Simulation summary

According to r2SCAN meta-GGA, AuCuAl (P3m1) (at 9 GPa) has a cell length a of 2.813 Å, a c of 6.160 Å, a mass density of 11.31 g/cm^3, a mean nearest-neighbor separation of 2.550 Å and an average distance from the Au site to its 12 nearest neighbors of 2.751 Å. According to r2SCAN meta-GGA, MgLa2TiO6 (P4/mmm) has a cell length a of 3.901 Å, a c of 7.874 Å, a mass density of 6.180 g/cm^3 and a mean nearest-neighbor separation of 2.075 Å. At the DFT (PBEsol) level, Ni$_{2}$AuIn$_{3}$ (Cccm) shows a cell length a of 5.288 Å, a b-axis lattice constant of 9.427 Å, a c of 8.935 Å, a mass density of 9.825 g/cm^3, a mean nearest-neighbor separation of 2.654 Å and a minimum first-shell distance around Au of 2.644 Å. According to r2SCAN meta-GGA, AlNbO4 (P21/c) has a cell length a of 4.805 Å, a b-axis lattice constant of 4.869 Å, a c of 4.828 Å, a mass density of 5.410 g/cm^3, a mean nearest-neighbor separation of 1.913 Å and a conventional-cell β of 91.92 °. According to DFT (PBE), Ta$_{6}$NbMn$_{6}$C$_{8}$ (P6/m) has a cell length a of 9.579 Å and a c of 2.989 Å. At the DFT (PBE) level, HoFe4C4 (P42/nmc) shows a cell length a of 4.849 Å and a c of 6.910 Å. According to r2SCAN meta-GGA, ordered W$_{0.75}$Mo$_{0.25}$Ge$_{0.5}$Si$_{1.5}$ (C2/m) (-3% biaxial strain in the (100) plane) has a cell length a of 8.604 Å, a b-axis lattice constant of 3.142 Å, a c of 12.16 Å, a mass density of 10.11 g/cm^3, a mean nearest-neighbor separation of 2.553 Å and a minimum first-shell distance around Si of 2.535 Å. According to DFT (PBE), Hf$_{2}$Ta$_{3}$C$_{5}$ (C2/m) has a cell length a of 10.14 Å, a b-axis lattice constant of 4.551 Å, a c of 7.168 Å, a mass density of 13.61 g/cm^3, a mean nearest-neighbor separation of 2.251 Å and a conventional-cell β of 134.9 °. According to DFT-LDA, cubic K$_{3}$Sb (at 2 GPa) has a cell length a of 7.935 Å, a mass density of 3.178 g/cm^3, a mean nearest-neighbor separation of 3.436 Å, a minimum first-shell distance around Sb of 3.436 Å, a maximum distance from Sb to its first-shell neighbors of 3.436 Å and a volumetric strain of -9.059 %. In the lab, K3Sb (Fm-3m) at ambient pressure shows a = 8.49 Å. In the lab, K3Sb (cubic, Fm-3m) at ambient pressure shows a density of 2.59 g/cm³ (X-ray density). At the DFT (PBEsol) level, GeSi$_{7}$C$_{7}$Sn (P3m1) (+1% uniaxial strain along [0001]) shows a cell length a of 3.181 Å, a c of 21.99 Å, a mass density of 4.068 g/cm^3, a mean nearest-neighbor separation of 1.938 Å, a minimum first-shell distance around C of 1.847 Å and a maximum distance from C to its first-shell neighbors of 2.064 Å. At the rev-vdW-DF2 level, β-SnSe (Cmcm) (-2% biaxial strain in the (010) plane) shows a cell length a of 4.176 Å, a b-axis lattice constant of 11.86 Å, a c of 4.193 Å, a mass density of 6.322 g/cm^3, a mean nearest-neighbor separation of 2.762 Å and a minimum first-shell distance around Se of 2.762 Å. Measurements on unstrained SnSe (Pnma) find a density of 6.179 g/cm³ (273 K). According to DFT (PBEsol), ordered AlAs$_{0.5}$P$_{0.5}$ (R3m) has a cell length a of 3.942 Å, a c of 38.63 Å, a mass density of 3.064 g/cm^3, a mean nearest-neighbor separation of 2.398 Å, a minimum first-shell distance around P of 2.370 Å and a maximum distance from P to its first-shell neighbors of 2.397 Å. At the r2SCAN meta-GGA level, Sr$_{2}$RuO$_{2}$S$_{2}$ (Imm2) (+1% biaxial strain in the (001) plane) shows a cell length a of 3.887 Å, a b-axis lattice constant of 4.636 Å, a c of 14.41 Å, a mass density of 4.763 g/cm^3, a mean nearest-neighbor separation of 2.314 Å and a minimum first-shell distance around S of 2.383 Å. According to r2SCAN meta-GGA, HfWTi$_{2}$Si$_{4}$ (Pm) (+1% biaxial strain in the (010) plane) has a cell length a of 5.057 Å, a b-axis lattice constant of 3.658 Å, a c of 6.569 Å, a mass density of 7.795 g/cm^3, a mean nearest-neighbor separation of 2.491 Å and a minimum first-shell distance around W of 2.568 Å. At the r2SCAN meta-GGA level, Ru$_{4}$PdNi$_{3}$Si$_{4}$ (Pm) (-0.5% uniaxial strain along [010]) shows a cell length a of 5.247 Å, a b-axis lattice constant of 3.911 Å, a c of 7.259 Å, a mass density of 8.938 g/cm^3, a mean nearest-neighbor separation of 2.362 Å and a minimum first-shell distance around Ru of 2.323 Å. According to DFT (PBE), γ-PtBi$_{2}$ (-3% biaxial strain in the (0001) plane) has a cell length a of 6.477 Å, a c of 6.570 Å, a mass density of 12.80 g/cm^3, a mean nearest-neighbor separation of 2.820 Å, a minimum first-shell distance around Pt of 2.794 Å and a maximum distance from Pt to its first-shell neighbors of 2.917 Å. In the lab, unstrained PtBi2 (pyrite, Pa-3) shows a density of 13.526 g/cm³ (298 K). In the lab, unstrained PtBi2 (trigonal layered, noncentrosymmetric P31m) shows a = 6.571, c = 6.171 Å (single crystal, single-crystal X-ray diffraction).